Calculated properties

crystal	space group	case	functional	remark	result	experiment
CrTiHfN$_{3}$	I4mm	-	DFT-PBEsol	-	net magnetization 0.3 μ_B/atom	-
Ca$_{4}$Sc$_{2}$Mn$_{2}$O$_{11}$	P4/mmm	on the lattice of Ca4Al2Mn2O11	HSEsol	-	largest local magnetic moment (spin contribution) 2.413 μB	-
SnGe$_{3}$O$_{8}$	Immm	+2.4% uniaxial strain along [010]	PBE+D3	-	theoretical E$_{g}$ (direct) 0.861 eV	-
WHfO$_{4}$	Cmmm	-2.4% biaxial strain in the (001) plane	DFT-PBE	-	density of states within about 0.2 eV of the Fermi energy 0.778 states/eV per atom; total energy per atom referenced to zero strain 13.55 meV atom⁻¹; mean in-plane stress σ$_{∥}$ (positive = tensile) -7.050 GPa	-
GeZrTi$_{2}$O$_{8}$	Cmm2	on the lattice of HfZrTi2O8	DFT-r2SCAN	-	theoretical E$_{g}$ (direct) 1.926 eV	-
MgSnN$_{2}$	P3m1	on the lattice of MgGeN2	DFT-PBEsol	-	Voigt–Reuss–Hill shear modulus 43.10 GPa; VRH Young's modulus 121.9 GPa; elastic tensor component C$_{11}$ 331.6 GPa; elastic tensor component C$_{12}$ 213.9 GPa; elastic tensor component C$_{13}$ 177.9 GPa	-
SnO2	P42/nmc	-	rigid-ion Morse (force field)	-	mean atomic volume 12 A^3/atom	SnO2 (P42/mnm): volume = 11.92 Å³/atom (diffraction)
C11b Hf$_{2}$Cu	-	-	DFT (LDA)	-	density of states within about 0.2 eV of the Fermi energy 0.494 states/eV per atom; average electron speed at the Fermi level 4.084 10⁵ m/s	-
MgZn$_{3}$Te$_{4}$	I$\bar{4}$2m	+1.6% uniaxial strain along [110]	DFT-PBEsol	-	total energy per atom referenced to zero strain 1.173 meV atom⁻¹; uniaxial stress σ (positive in tension) 0.838 GPa	-
grattarolaite (Fe$_{3}$PO$_{7}$)	-	-2.25% biaxial strain in the (0001) plane	DFT-PBEsol	not the ground state	largest local magnetic moment (spin contribution) 3.694 μB; total energy per atom referenced to zero strain 5.600 meV atom⁻¹; mean in-plane stress σ$_{∥}$ (positive = tensile) -3.342 GPa	unstrained Fe3PO7 (rhombohedral, R3m): ordered moment = 4.14 μB (for Fe, neutron powder diffraction)
GeSi$_{7}$	P$\bar{4}$3m	-	PET-OMat-S (machine-learned potential)	-	frequency of the lowest Γ-point optical mode (negative values denote imaginary frequencies) 125.7 cm^-1	-
Ga$_{5}$Al$_{3}$N$_{8}$	Cm	Cm order with 58% unlike pairs	PET-MAD-S 1.6 (machine-learned potential)	-	mean atomic volume 11 A^3/atom	-
MgIn2HfO6	P-3m1	+2.25% uniaxial strain along [11-20]	HSE06@PBE	-	theoretical E$_{g}$ 3.0 eV	-
Ni$_{2}$GeSi$_{2}$	I4/mmm	-	DFT-PBEsol	-	heat of formation -0.2 eV per atom	-
TaMo$_{3}$S$_{5}$Se$_{3}$	P3m1	+2% biaxial strain in the (0001) plane	rev-vdW-DF2	-	mean atomic volume 20 A^3/atom	-
TaW	Cmmm	+3% uniaxial strain along [100], other dimensions held	DFT-PBEsol	-	frequency of the lowest Γ-point optical mode (negative values denote imaginary frequencies) 136.8 cm^-1	-
CaZrNi$_{6}$Si$_{4}$	P6/mmm	-	MACE-MPA-0 (machine-learned potential)	-	B$_{0}$ 135 GPa	-
ZnCdCuO$_{3}$	P4mm	-	DFT (LDA)	-	net magnetization 0.0 μ_B/atom	-
HfCrN$_{2}$	P$\bar{3}$m1	-	DFT-PBE	-	heat of formation -0.9 eV per atom	-
AlB$_{5}$N$_{4}$P$_{2}$	P3m1	at 0.5 GPa	rev-vdW-DF2	doubtful: the cell's symmetry or starting geometry may have kept it from a lower structure	length of lattice vector a 2.837 Å; cell length c 18.80 Å; density ρ 2.521 g/cm^3; average distance from each atom to its closest neighbor 1.685 Å; shortest P–neighbor distance in the first coordination shell 1.743 Å; longest center-to-vertex distance in the P coordination polyhedron 1.759 Å	-
Ga$_{4}$Al$_{3}$N$_{7}$	R3m	-	rSCAN	doubtful: it includes the strain energy of another functional's geometry	heat of formation -1.1 eV per atom	-
MgHgSe$_{2}$	Pm	+1% biaxial strain in the (001) plane	PET-OMat-S+D3(BJ) (machine-learned potential)	-	total energy per atom referenced to zero strain 1.271 meV atom⁻¹; mean in-plane stress σ$_{∥}$ (positive = tensile) 0.735 GPa	-
AgBiO$_{3}$	R$\bar{3}$	-2.4% biaxial strain in the (0001) plane	DFT-PBE	doubtful	density of states within about 0.2 eV of the Fermi energy 0.202 states/eV per atom	-
Eu2Os3Al10	P4/mbm	-	PBE+U	-	heat of formation -0.4 eV per atom	-
AlGaN$_{2}$	P3m1	-	DFT (LDA)	-	mean atomic volume 11 A^3/atom	-
Sb2O2BrI	P4mm	-	PBE+D3	-	Voigt–Reuss–Hill shear modulus 14.45 GPa; VRH Young's modulus 38.71 GPa; elastic tensor component C$_{11}$ 112.9 GPa; elastic tensor component C$_{12}$ 50.83 GPa; elastic tensor component C$_{13}$ 20.07 GPa	-
Cd2Zn2Se2TeS	P31m	-	PET-MAD-S 1.6+D3(BJ) (machine-learned potential)	-	heat of formation -0.7 eV per atom	-
MgCdHgSe$_{3}$	P3m1	-	DFT-PBEsol	-	heat of formation -0.7 eV per atom	-
GaAlNP	R3m	-	PBEsol+D3(BJ)	-	elastic tensor component C$_{44}$ 48.27 GPa; Hill-averaged Poisson ratio 0.287; empirical-model Hv 8.607 GPa; v$_{L}$ (polycrystal) 6.952 km s⁻¹; transverse sound velocity v$_{t}$ of the polycrystalline aggregate 3.800 km s⁻¹; Θ$_{D}$ (elastic) 512.7 K	-
TaTi$_{3}$Si$_{4}$	Pmmm	+1.5% uniaxial strain along [100]	DFT-PBEsol	-	density of states within about 0.2 eV of the Fermi energy 0.592 states/eV per atom; total energy per atom referenced to zero strain 1.579 meV atom⁻¹; uniaxial stress σ (positive in tension) 2.251 GPa	-
BaCl$_{2}$	Pnma	-2.25% biaxial strain in the (100) plane	DFT-PBEsol	-	orientationally averaged effective hole mass (harmonic average) 1.175 m0; total energy per atom referenced to zero strain 5.763 meV atom⁻¹; mean in-plane stress σ$_{∥}$ (positive = tensile) -1.444 GPa	-
hexagonal La2O3	P-3m1	-4.5% biaxial strain in the (11-20) plane	GW (G0W0 from PBE)	-	theoretical E$_{g}$ 4.8 eV	unstrained La2O3 (P-3m1): band gap = 6.0 eV